{"compound": "HgSnSTe", "space_group": "P4/mmm", "method": "PBE", "E_f [eV/atom]": -0.10}
{"compound": "monoclinic RuV₂NbO₈", "space_group": "C2/m", "method": "PBE", "mean density of states in a window of roughly ±0.4 eV centred on EF [states/eV per atom]": 0.466, "spin polarization near EF [%]": 56.75, "largest single-site spin moment (m_max) [Bohr magnetons]": 0.790}
{"compound": "rhombohedral GeS", "space_group": "R3m", "system": "-3% equibiaxial strain in (0001)", "method": "MS2", "computed bandgap energy [eV]": 0.00, "lab value": "unstrained GeS (Pnma): band gap = 1.8 eV (300 K)"}
{"compound": "LiPt", "space_group": "P-6m2", "method": "PET-OMat-S (machine-learned potential)", "cell volume per atom [A^3/atom]": 13.9, "lab value": "volume = 13.62 Å³/atom (diffraction)"}
{"compound": "orthorhombic CdSnO₃", "space_group": "Pnma", "method": "PBE+rVV10L", "computed direct gap Eg,dir [eV]": 0.957, "lab value": "band gap = 3.0 eV (powder)"}
{"compound": "hexagonal Zr₁₀Al₃Sb₃", "space_group": "P6̄2m", "system": "+2.4% equibiaxial strain in (0001)", "method": "PBE", "length of lattice vector a [Å]": 8.588, "unit-cell parameter c [Å]": 5.660, "ρ [g/cm3]": 6.239, "⟨dNN⟩ [Å]": 2.900, "min. Sb–1NN distance [Å]": 2.969, "maximum distance from Sb to its first-shell neighbors [Å]": 3.388}
{"compound": "monoclinic CsP₂BiSe₆", "space_group": "P2₁", "method": "PBE", "remark": "doubtful", "electron band mass [m_e]": 1.84}
{"compound": "monoclinic Mg₄TeSeS₂", "space_group": "Cm", "method": "SevenNet-l3i5 (machine-learned potential)", "cell volume per atom [A^3/atom]": 26.6}
{"compound": "SnSi3O8", "space_group": "Immm", "method": "PBEsol", "remark": "doubtful", "wavenumber of the lowest-lying optical phonon at the Brillouin zone centre (negative if imaginary) [cm^-1]": 121.4}
{"compound": "rhombohedral CoNi₃Sn₄", "space_group": "R3", "method": "RPBE", "mean density of states in a window of roughly ±0.2 eV centred on EF [states/eV per atom]": 0.677}
{"compound": "tetragonal LuScO₂Br₂", "space_group": "P4mm", "system": "-2.4% equibiaxial strain in (001)", "method": "PBE+D3(BJ)", "wavenumber of the lowest-lying optical phonon at the Brillouin zone centre (negative if imaginary) [cm^-1]": 52.02, "average ε∞": 4.550, "directionally averaged long-wavelength refractive index": 2.133, "extraordinary minus ordinary refractive index": -0.212}
{"compound": "Na2Ti7V2O19", "space_group": "C2/m", "method": "PBE+U", "cell volume per atom [A^3/atom]": 11.9}